First-principles data

compound & space group & system & functional & remark & result & experimental value \\
\hline
WS2 & P63/mmc & sheet, 3 layers & LDA & - & hole effective mass mh* harmonically averaged over directions 0.689 mₑ & - \\
ordered PtGe₀.₅Si₀.₅ & Pmma, orthorhombic & (100) surface plane, 9.9 Å thick film & WC & doubtful: it includes the strain energy of another functional's geometry & surface energy γ 0.91 J/m^2 & - \\
rock-salt TiN & Fm-3m, cubic & - & MS2 & doubtful: it includes the strain energy of another functional's geometry & formation energy per atom -1.82 eV/atom & formation enthalpy -338 kJ/mol, or -1.75 eV/atom (rock-salt (B1), 293 K) \\
ordered Sc₀.₂₅In₀.₅Al₀.₂₅N & Cm, monoclinic & (010) surface plane, 8.5 Å thick film & r²SCAN & - & average nearest-neighbor distance ⟨dNN⟩ 1.968 Å; distance between the top and bottom atomic planes of the slab 7.124 Å; shortest interatomic distance 1.800 Å & - \\
TaSbO5 & Amm2 & V substituting for Sb, 1 in 4 & PBE & doubtful & substitution energy E_sub -3.21 eV & - \\
rhombohedral InSe & - & 2D sheet, N = 3 layers & PBE & - & E_vac − E_CBM 4.71 eV & InSe (layered, R3m): electron affinity 4.45 eV (few layers) \\
FeNi₃B₄ & Pm, monoclinic & - & PBE & - & density of states N(E) averaged over approximately EF ± 0.4 eV 0.448 states/eV per atom & - \\
InGaNAs & R3m & neutral In vacancy, 28-atom cell & PBE & - & average outward displacement of the defect's nearest neighbors 0.398 Å; largest host-atom relaxation distance 0.404 Å & - \\
CdCl₂ & - & chlorine-site sulfur (S_Cl) in a sheet, 1 of 24 replaced & LDA & - & E_vac − E_CBM 7.16 eV & - \\
RuRh₂Co₂ & I4/mmm, tetragonal & (110) surface plane, 7.5 Å thick film & PBEsol & - & density of states N(E) averaged over approximately EF ± 0.2 eV 1.397 states/eV per atom; spin polarization P close to the Fermi level -23.72 %; highest spin magnetic moment among all atomic sites 1.883 Bohr magnetons & - \\
Mo₃Ni & Pm-3m, cubic & - & PBEsol & - & cell length a 3.826 Å; density ρ 10.28 g/cm3; average nearest-neighbor distance ⟨dNN⟩ 2.705 Å; shortest interatomic distance 2.705 Å & - \\
YSc₅N₆ & C2/m, monoclinic & (100) surface plane, 9.6 Å thick film & r²SCAN & - & calculated energy gap 0.59 eV & - \\
Mn2TiSnO6 & R3 & - & PBEsol+U & - & highest spin magnetic moment among all atomic sites 4.636 Bohr magnetons & - \\
LaB₆ & Pm-3m, cubic & (111) surface plane, 4.8 Å thick film & RPBE+D3 & - & ionization energy 3.96 eV & - \\
tetragonal SrTiO₃ & I4/mcm, tetragonal & neutral titanium-on-strontium antisite defect (Ti_Sr), 40 atoms per supercell & PBE & doubtful: the moment doesn't fit the electron count, so bands are partly filled on this k-mesh & total spin moment per cell 0.575 Bohr magnetons; highest spin magnetic moment among all atomic sites 1.005 Bohr magnetons & - \\
WSSe & R3m & sheet, 2 layers & r²SCAN & doubtful & ionization energy 4.44 eV & - \\